r2SCAN run on Ti6Sn3C4 (P-6m2) finished: bulk modulus K = 146 GPa
r2SCAN+rVV10 run on Sr3IrO6 (Pa-3) finished: D_calc = 6.08 g/cm^3, energy above the lowest-energy combination of other phases = 101 meV per atom, E_coh per atom = 5.31 eV per atom
r2SCAN run on GeSiTe2 (P63mc) finished: volume = 28 Å^3/atom
RPBE run on FeCoB (P4/mbm), (112) surface, slab: large finished: carbon adsorption energy calculated with the RPBE functional = 1.92 eV
r2SCAN run on Sc2NiCu3 (R-3m) finished: average energy of a set of vacancies = 1.16 eV
r2SCAN run on Y12Hf15N28 (R-3m) finished: surface energy weighted by Wulff facet area fractions = 1.02 J/m2, fractional area of the dominant set of symmetry-equivalent faces on the Wulff polyhedron = 69 %, flatness of the equilibrium crystal habit = 4.12, equilibrium crystal shape (ECS) elongation = 1, Wulff crystal sphericity = 0.64, formation energy E_f of 5 nm NPs = -1.798 eV per atom
HSE06 run on vacancy-ordered double perovskite Cs2TeCl6 finished: computed direct band gap = 3.59 eV, computed SOC-corrected band gap = 3.26 eV [measured: optical gap = 2.51 eV (powder, optical absorption edge)]
r2SCAN+rVV10 run on Hg2CdBe3Te6 (I-42d) finished: magnetic moment = 0.0 μB/atom
r2SCAN run on Sc2Mo3O12 (P2/c) finished: volume = 12 Å^3/atom
r2SCAN run on Ca2ZnTiO5 (Ima2) finished: bulk modulus K = 133 GPa
r2SCAN run on AgAu2V3O12 (C2/c) finished: elastic shear modulus = 17 GPa, modulus of elasticity = 41 GPa
r2SCAN run on Zr4Ta4C7 (I4/mmm) finished: D_calc = 10.20 g/cm^3, energy above the lowest-energy combination of other phases = 91 meV per atom, E_coh per atom = 7.99 eV per atom, DOS at E_F = 0.31 per eV per atom
HSE06 run on CaLa2SiO6 (Cmc21) finished: magnetic moment = 0.0 μB/atom
r2SCAN run on TaS2Br2 (C2/m) finished: magnetic moment = 0.0 μB/atom
r2SCAN run on Na2Sn2W3O12(100) slab (I213) finished: surface formation energy = 0.4 J/m2
RPBE run on YPd4Cu6Au2(001) slab (Immm) finished: oxygen adsorption energy calculated with the RPBE functional = 0.40 eV, DFT-RPBE CO adsorption energy = -1.08 eV, ΔE_O* − ΔE_CO* from RPBE = 1.48 eV
HSE06 run on MgWN2 (P63/mmc) finished: computed direct band gap = 2.41 eV, computed SOC-corrected band gap = 1.61 eV
r2SCAN run on PtAg3 (Pm-3m) finished: magnetic moment = 0.0 μB/atom
r2SCAN run on Sc2Cu2Ag (I4/mmm) finished: formation enthalpy = -0.2 eV per atom
HSE06 run on MgV6Cu7 (C2/m) finished: computed band gap = 0.0 eV
r2SCAN run on La2Os(110) slab (Pnma) finished: surface formation energy = 0.9 J/m2
r2SCAN+rVV10 run on WCoP (Pnma) finished: bulk modulus K = 298 GPa
r2SCAN0 run on Sr4MgZnPt6F36 (P1) finished: computed band gap = 6.0 eV
r2SCAN+rVV10 run on Hg4CdTeS4 (I-4) finished: bulk modulus K = 56 GPa
r2SCAN+rVV10 run on Y4PoTe5 (Fdd2) finished: computed band gap = 0.8 eV
r2SCAN+rVV10 run on La4Rh3 (I-43d) finished: volume = 25 Å^3/atom [measured: volume = 25.70 Å³/atom (diffraction)]
HSE06 run on pyrochlore Gd2Pd2O7 finished: computed band gap = 2.5 eV
r2SCAN run on La6TaN8(311) slab (Fm-3m) finished: surface formation energy = 0.8 J/m2
r2SCAN+rVV10 run on Bi2Sn2Te3 (R-3m) finished: D_calc = 7.57 g/cm^3, energy above the lowest-energy combination of other phases = 54 meV per atom, E_coh per atom = 2.97 eV per atom, DOS at E_F = 0.64 per eV per atom
r2SCAN+rVV10 run on CuHgBeAlTe4 (P2221), (210) surface finished: surface formation energy = 0.4 J/m2
r2SCAN run on LiCuAl (P3m1) finished: bulk modulus K = 81 GPa
HSE06 run on TlScO3 (R-3) finished: computed direct band gap = 3.33 eV, computed SOC-corrected band gap = 3.15 eV, D_calc = 7.69 g/cm^3, energy above the lowest-energy combination of other phases = 48 meV per atom